Calculated properties

Na6PS5I [F-43m] was studied in r²SCAN+rVV10, where its net magnetization equals 0.0 μB/atom. Within PBE0, CsSbF6 (caesium hexafluoroantimonate) [No. 156] is found to have a formation enthalpy of -2.7 eV per atom. Within r²SCAN, LiW3Se3 [No. 53] is found to have a net magnetization of 0.0 μB/atom. Within r²SCAN, Ti2In [No. 164] is found to have a density of 6.24 g/cm^3, an E_compound − E_competing phases of 0 meV atom⁻¹, an E_coh per atom of 4.14 eV per atom and a total DOS at the Fermi energy of 0.57 per eV per atom. BaBeGe2Te6 [No. 1] was studied in r²SCAN+rVV10, where its net magnetization equals 0.0 μB/atom. Within r²SCAN+D4, BiTeCl (bismuth telluride chloride) [No. 186] is found to have an average volume per atom of 33 Å³/atom. Within r²SCAN, NiPt2Zn [No. 123] is found to have a density of 15.66 g/cm^3, an E_compound − E_competing phases of 18 meV atom⁻¹, an E_coh per atom of 4.74 eV per atom and a total DOS at the Fermi energy of 0.54 per eV per atom. Rb2NbF6 [No. 164] was studied in r²SCAN, where its shear modulus G equals 15 GPa and its E equals 38 GPa. Within GGA-PBE, GdOs2B2 [No. 70] is found to have an average volume per atom of 15 Å³/atom. Within GGA-PBE, KBrO3 (potassium bromate) [No. 160] is found to have a formation enthalpy of -0.6 eV per atom. In the lab, it shows a formation enthalpy of -360.2 kJ/mol (298 K). Within r²SCAN, CsReBr4 [No. 123] is found to have an average volume per atom of 45 Å³/atom. When CsReBr4 (Pbca) is measured, the volume is 34.55 Å³/atom (diffraction). Within GGA-PBE, CsLa2F7 [No. 15] is found to have an average volume per atom of 19 Å³/atom. thallium indium sulfide-III was studied in GGA-PBE, where its net magnetization equals 0.0 μB/atom. Within r²SCAN, BaAuGa [No. 198] is found to have an average volume per atom of 28 Å³/atom. Within r²SCAN+D4, GeSiH6Br2 [Cm] is found to have a net magnetization of 0.0 μB/atom. Within GGA-PBE, Zr4VOs5 [No. 83] is found to have an average volume per atom of 17 Å³/atom.